When unstrained BaZrO3 (Pm-3m) is measured, the volume is 14.73 Å³/atom (diffraction). We ran SevenNet-0 (machine-learned potential) on cubic perovskite BaZrO$_{3}$ (-1.6% uniaxial strain along [110]) and found that its volume per atom is 15 Å³ per atom. When rhombohedral Ta$_{2}$RuNiSi$_{2}$ [R-3m] is calculated with PET-OMat-S (machine-learned potential), the volume per atom is 17 Å³ per atom. In the lab, Al (Fm-3m) shows a density of 2.7 g/cm³ (cubic, 293 K) and a = 4.05 Å (298 K, 99.996% purity). We ran DFT-PBE on Al and found that its ρ is 2.716 g/cm³, its average nearest-neighbor distance ⟨d$_{NN}$⟩ is 2.857 Å, its lattice constant a is 4.041 Å and its average Al-site bond length (12 nearest neighbors) is 2.857 Å. We ran DFT-PBEsol on monoclinic SnCO$_{4}$ [Cc] (+2% biaxial strain in the (001) plane, other dimensions held) and found that its strain energy is 2.764 meV/atom and its average of the two in-plane principal stresses (tension taken as positive) is 2.278 GPa. We ran DFT-PBE on GeSi4 [R3m] (+1.5% biaxial strain in the (0001) plane) and found that its hole eff. mass (directional harmonic avg.) is 0.204 m_0. We ran DFT-PBEsol on In5AlSb4As2 [Cm] (remark: without LO-TO splitting) and found that its highest optical phonon frequency at Γ is 301 cm^-1. We ran PBEsol+U on alpha-Cr$_{2}$O$_{3}$ (-3% biaxial strain in the (0001) plane) and found that its net spin moment is 0.0 μB per atom. We ran PBE+D3(BJ) on Sn4S4Se3Te [P3m1] (+1% uniaxial strain along [11-20]) and found that its mean ε$_{trans}$ is -0.312 %.